compound, symmetry, case, method, calculated min. direct gap [eV], experimental value
orthorhombic Al3As2Sb, Imm2, -, HSE06 hybrid DFT, 1.788, -
PbO (lead(II) oxide), -, "sheet, under an in-plane biaxial strain of +1%", GGA-PBE, 2.314, -
tetragonal lanthanum lutetium aluminum oxide (LaLuAl2O6), I-42m, pressure: 3 GPa, GGA-PBE, 3.975, -
orthorhombic gallium aluminum nitride (GaAl2N3), Cmc21, -, r2SCAN meta-GGA, 3.900, "GaAl2N3 (alloy, P63mc): band gap 4.87 eV (film, optical transmittance and reflectance)"
orthorhombic AlH3 (aluminum hydride), Pnnm, uniaxial [100] strain of +1%, mBJ, 5.290, "unstrained AlH3 (R-3c): optical gap 3.72 eV (powder, UV-vis diffuse reflectance absorption edge)"
trigonal scandium gallium nitride (Sc2GaN3), P-3m1, "+2.4% biaxial strain in (0001), no Poisson relaxation", PBEsol0, 3.911, -
tetragonal TiGeO4, P-421m, -, HSE06 hybrid DFT, 3.180, -
triclinic NaH2P3O9, P-1, keeping the NaH2As3O9 lattice, LAK, 5.707, -